C₁₂H₈N₂O₉P₂VZn₂ in P1̄ was studied in r2SCAN+rVV10, where its electron effective mass me* (13° off the b-axis) equals 3.0 m0 and its conduction-band effective mass 22° off the bc-plane normal equals 8.8 m0.
DyCoSn₂ in P1̄ was studied in DFT (r2SCAN) (remark: 4f levels left out), where its theoretical band gap Eg equals 0.0 eV.
tetragonal perovskite SrHfO₃ was studied in hybrid DFT (HSE06), where its theoretical direct gap Eg^dir equals 5.79 eV, its theoretical band gap with SOC equals 5.64 eV and its theoretical direct band gap with SOC equals 5.65 eV. Experimentally, SrHfO3 (Pnma) has a band gap of 6.1 eV (film, spectroscopic ellipsometry). Experimentally, SrHfO3 (cubic perovskite, Pm-3m) has a band gap of 6.1 eV.
CaCu₆Sb₄ in P6̄ was studied in DFT (r2SCAN), where its average QTAIM charge of Ca equals 1.40 e, its average QTAIM charge of Cu equals -0.04 e and its average QTAIM charge of Sb equals -0.28 e.